- HfPdSi in #62, (010) slab, 9.7 Å thick film: SCAN calculated energy band gap 0.00 eV
- ordered PbS₀.₅Se₀.₅ in #166: GGA-PBEsol calculated energy band gap 0.18 eV; vs experiment: PbS0.5Se0.5 (alloy, Fm-3m): band gap 0.33 eV (300 K)
- WP₂ (tungsten diphosphide) in #187: GGA-PBE calculated energy band gap 0.00 eV; vs experiment: WP2 (Cmc21): band gap 0 eV (a metal, no gap)
- TaNO in C2/m, (100) surface, 12.4 Å film: HSE06@PBE calculated energy band gap 3.65 eV; vs experiment: bulk TaNO (C2/m): optical gap 2.15 eV (roughly, at an unstated temperature)
- stishovite (silicon(IV) oxide) in #136, (110) slab, 8.9 Å thick film: HSE06@PBE calculated energy band gap 5.68 eV; vs experiment: bulk SiO2 (P42/mnm): optical gap 8.75 eV (single crystal, 290 K, optical absorption threshold)
- AlCu in #187, (112̄0) slab, 9.8 Å thick film: revPBE calculated energy band gap 0.00 eV; vs experiment: bulk AlCu (body-centered orthorhombic): band gap 0 eV (metallic, no gap)
- Fe₂NiO₃, slab cut parallel to the (001) plane, roughly 13 angstroms thick: GGA-PBEsol calculated energy band gap 0.00 eV
- D03 triiron silicide, (110) slab, 9.9 Å thick film: r²SCAN calculated energy band gap 0.00 eV; vs experiment: bulk Fe3Si (Fm-3m): band gap 0 eV (metallic, no gap)
- wurtzite copper monoiodide, (101̄0) slab, 3.7 Å thick film: GGA-PBE calculated energy band gap 1.72 eV; vs experiment: bulk CuI (F-43m): band gap 3.0 eV
- Al8N2As4SbP in Fmm2: HSE calculated energy band gap 1.13 eV
- 4H-stannic sulfide in #186, two-dimensional crystal, 3-layer: DFT-LDA calculated energy band gap 1.16 eV; vs experiment: bulk SnS2 (4-layer polytype, P63mc): band gap 2.22 eV (optical absorption)
- LiAsSe₂ in #12, (110) slab, 10.9 Å thick film: HSE06+D3(BJ) calculated energy band gap 0.94 eV; vs experiment: bulk LiAsSe2 (Cc): band gap 1.11 eV (powder)
- Co (cobalt metal) in #225, (001) slab, 8.7 Å thick film: WC calculated energy band gap 0.00 eV; vs experiment: bulk Co (A1, Fm-3m): band gap 0 eV (metallic, no gap)
- orthorhombic MgGeN2 in Pna21, (100) surface, 11.1 Å film: HSE06@PBE calculated energy band gap 2.49 eV; vs experiment: MgGeN2 (Pna21): band gap 4.28 eV (film, optical transmittance)
- 6H-zinc monosulfide in #186, (101̄0) slab, 4.4 Å thick film: HSE06@PBE calculated energy band gap 1.83 eV; vs experiment: bulk ZnS (6H, P63mc): band gap 3.84 eV
- LiBr, (001) film, about 14 Å thick: HSE06@PBE calculated energy band gap 6.07 eV
- PtGe₂ (platinum digermanide) in #58, (010) slab, 15.5 Å thick film: optB88-vdW calculated energy band gap 0.00 eV; vs experiment: bulk PtGe2 (Pnnm): band gap 0 eV (metallic, no gap)
- Al₂B₂As₃Sb in #8, (010) slab, 9.3 Å thick film: GGA-PBEsol calculated energy band gap 0.38 eV
- Sc2AlN3 in Immm, (001) surface, 18.5 Å film: GGA-PBE calculated energy band gap 0.72 eV
- Al3InAsSb3 in R3m: HSE03 calculated energy band gap 1.04 eV
- Ge₂SiN₄ in #11, (010) slab, 4.5 Å thick film: HSE06@PBE calculated energy band gap 1.65 eV
- CsSrCl₃ (cesium strontium chloride) in #63, (110) slab, 8.3 Å thick film: PBE+D3 calculated energy band gap 5.10 eV
- BaCo₂As₂ in #139, (101) slab, 3.7 Å thick film: GGA-PBEsol calculated energy band gap 0.00 eV; vs experiment: bulk BaCo2As2 (I4/mmm): band gap 0 eV (metallic, no gap)
- B20 manganese monogermanide, (001) slab, 7.1 Å thick film: DFT-LDA calculated energy band gap 0.00 eV; vs experiment: bulk MnGe (P213): band gap 0 eV (a metal, no gap)
- ordered Hf₀.₂₅Zr₀.₇₅N in #221: MS2 calculated energy band gap 0.00 eV
- ordered K₂Sn₀.₂₅Si₀.₇₅O₃ in #6: HSE06@PBE calculated energy band gap 4.76 eV
- Na₂ThF₆ in #189, (101̄0) slab, 5.2 Å thick film: r2SCAN+D4 calculated energy band gap 7.05 eV
- Cs₂PdI₂Br₄ in #139: GGA-PBEsol calculated energy band gap 0.38 eV
- Hf₂Pd in #139: BLYP calculated energy band gap 0.00 eV
- Al2PAs in Pmc21: B3LYP calculated energy band gap 2.99 eV
- α-titanium in #194, (112̄0) slab, 4.3 Å thick film: GGA-PBEsol calculated energy band gap 0.00 eV; vs experiment: bulk Ti (P63/mmc): band gap 0 eV (a metal, no gap)
- HfRu, (110) film, about 9 Å thick, with Zr for the outermost Hf: MS2 calculated energy band gap 0.00 eV